rock salt LiH by rSCAN → computed minimum direct band gap 3.522 eV
Y2ScAlO6 (space group P-6m2), (11-20) surface, 3.5 Å film by LAK → computed minimum direct band gap 3.985 eV
ordered Sn0.25Si0.25Ge0.5 (space group R3m, rhombohedral), (11-20)-oriented surface, slab thickness 4.1 Å, H-passivated by DFT-PBE → computed minimum direct band gap 2.154 eV
ordered PbS0.5Te0.5 (space group C2/m, monoclinic), (010)-oriented surface, 11.0 Å slab by HSE06@PBE (remark: doubtful: the step to a band edge, which was taken from another method's bands, may not hold here) → computed minimum direct band gap 0.671 eV
HfZrSe4 (space group C2/m), sheet, 2 layers by rev-vdW-DF2 → computed minimum direct band gap 0.331 eV
w-BN (space group P63mc), (11-20) surface, 10.2 Å film by DFT-PBE → computed minimum direct band gap 4.298 eV [expt.: BN (hexagonal (layered), P63/mmc): smallest direct gap 6.42 eV (film, 300 K, photocurrent excitation spectroscopy)]
Ruddlesden-Popper Ba2SnO4 (space group I4/mmm, tetragonal), (001)-oriented surface, 19.9 Å slab by DFT-PBEsol → computed minimum direct band gap 2.562 eV
B2 KCl (space group Pm-3m), (110) surface, 16.3 Å film by HSE06@PBE → computed minimum direct band gap 5.482 eV [expt.: bulk KCl (Fm-3m): band gap 8.4 eV (direct)]
LaYO3 (space group C2/m, monoclinic), (001)-oriented surface, 5.7 Å slab by DFT-HSE06 → computed minimum direct band gap 4.659 eV
rutile ZnF2 (space group P4_2/mnm, tetragonal), (110)-oriented surface, 13.3 Å slab by DFT-PBEsol → computed minimum direct band gap 2.975 eV [expt.: bulk ZnF2 (P42/mnm): band gap 7.0 eV]
Y2O3, (0001) film, about 10 Å thick, with Ga for the outermost Y by WC → computed minimum direct band gap 3.939 eV
InTe (space group P6_3/mmc, hexagonal), nanosheet, 3-layer by HSE06@PBE → computed minimum direct band gap 1.307 eV [expt.: InTe (P63/mmc): band gap 2.1 eV (film, 1 layer, scanning tunnelling spectroscopy)]